r²SCAN+rVV10 gives ordered Mg$_{0.8}$Cd$_{0.2}$Te(210) in I-4 a surface energy per unit area of 0.45 J/m2. TASK gives BaGeTeO$_{6}$ in P-6c2 a computed direct–fundamental bandgap difference (TASK) of 0.29 eV. RPBE predicts that the (112) surface of Mn3Fe3Ga2 in Pmmm has an O adsorption energy (RPBE) of -0.858 eV. DFT (r2SCAN) gives the (332) surface of Hf3Zr6O in Cmc21 a surface energy per unit area of 1.97 J/m2. r²SCAN+rVV10 gives CsTeSe$_{3}$(10-2) in P2$_{1}$/c an ionization potential (IP) of 3.53 eV. DFT (r2SCAN) predicts that ZrSi2O6 in C2/c has a volumetric mass density of 3.38 g cm⁻³, a decomposition energy ΔE$_{d}$ (compound minus competing phases) of 84 meV atom⁻¹ and an atomization energy per atom of 6.77 eV/atom. DFT (r2SCAN) gives 2H delafossite YCuO$_{2}$ a self-trapped hole level depth of 0.70 eV and a self-trapping energy E$_{ST}$ of a hole of 0.19 eV. r²SCAN+rVV10 gives palladous nitrate in P2$_{1}$/c an exfoliation energy of 21.4 meV Å⁻² and an exfoliation energy excluding the vdW contribution of 8.12 meV Å⁻². DFT (r2SCAN) predicts that In$_{4}$AsSe$_{3}$(100) in I4/mmm has a r2SCAN-calculated energy of nondissociative adsorption of H$_{2}$O of -0.41 eV. DFT (r2SCAN) predicts that ScPuO$_{4}$ in R-3m has a volumetric mass density of 8.42 g cm⁻³, a decomposition energy ΔE$_{d}$ (compound minus competing phases) of 20 meV atom⁻¹ and an atomization energy per atom of 6.48 eV/atom. DFT (r2SCAN) predicts that V$_{5}$SiB$_{2}$(102) in I4/mcm has an electron work function of 4.26 eV. the study of adsorption in HSE06+D4 (starting from r²SCAN's structures) predicts that KZnAs(0001) in P6$_{3}$/mmc (remark: at this coverage) has a hydrogen adsorption energy E$_{ads}$ at the HSE06-D4 level of 0.82 eV. r²SCAN+rVV10 predicts that the (01-15) surface of SrSn3Se4 in R-3m has a surface energy per unit area of 0.35 J/m2. r²SCAN+rVV10 predicts that ordered Mg$_{0.2}$Cd$_{0.8}$Te(310) in I-4 has a surface energy per unit area of 0.49 J/m2. DFT (r2SCAN) predicts that holmium tin oxide in Fd-3m has an enthalpy of formation of -2.86 eV/atom. DFT (r2SCAN) predicts that MgVO3 in Cmcm has a volume of 13.8 Å3/atom. In experiments on MgVO3 (Cmmm), the volume is 13.88 Å³/atom (diffraction). DFT (r2SCAN) predicts that the (113) surface of Co8Ni3 in C2/m has a surface energy per unit area of 2.28 J/m2. r²SCAN, for its lowest face predicts that Mn$_{5}$B$_{6}$ in Cmmm has a surface formation energy per unit area of 2.28 J/m2 and an electron work function of 4.82 eV. r²SCAN+rVV10 gives NaSrP in P-62m an enthalpy of formation of -1.00 eV/atom. DFT (r2SCAN) gives the (10-1) surface of Er3PdSn3 in C2/m a surface energy per unit area of 1.09 J/m2. DFT (r2SCAN) gives BaLa$_{2}$Sc$_{2}$O$_{7}$ in I4/mmm a modulus of rigidity of 78 GPa and a Young modulus of 200 GPa. r²SCAN+rVV10 gives BaHg$_{3}$Bi$_{2}$ in P6/mmm a volumetric mass density of 10.42 g cm⁻³, a decomposition energy ΔE$_{d}$ (compound minus competing phases) of 203 meV atom⁻¹, an atomization energy per atom of 1.78 eV/atom and an electronic density of states at the Fermi level N(E$_{F}$) of 0.52 per eV per atom. DFT (r2SCAN) predicts that disilver selenide in Pnma has a B$_{0}$ of 63 GPa. hybrid DFT (HSE06) predicts that scandium orthoniobate in C2/c has a computed direct band gap of 5.06 eV. In the lab, ScNbO4 (P2/c) shows an optical gap of 4.8 eV (from a fit with excitons, not a Tauc plot, at room temperature, by diffuse reflectance, on a powder). DFT (PBEsol) gives Li2IrAl in F-43m a total magnetic moment per atom of 0.00 μB/atom. DFT (r2SCAN) gives LiAg$_{7}$Ga$_{8}$O$_{16}$(-111) in P1 (remark: may be polar) a surface energy per unit area of 0.94 J/m2. G0W0 with spin-orbit coupling predicts that HgCd$_{2}$Te$_{3}$ in Cc has a computed energy band gap of 0.79 eV. r²SCAN, with faces that a learned potential relaxed and DFT didn't predicts that half-Heusler yttrium palladium bismuthide in F-43m has an energy of formation of a 5 nm nanocrystal based on surface slabs optimised with an ML potential instead of DFT of -0.800 eV/atom. RPBE gives Hf$_{4}$BN$_{2}$(001) in C2/m (slab: large) a H adsorption energy (RPBE) of -1.23 eV. DFT (r2SCAN) gives hafnium carbodiimide(010) in Pbcn a surface energy per unit area of 0.61 J/m2. DFT (r2SCAN) predicts that Zr$_{2}$Se(10-10) in P6$_{3}$/mmc has a surface energy per unit area of 1.51 J/m2. hybrid DFT (HSE06) gives FeZr24W7N48 in Cm a computed energy band gap of 1.81 eV.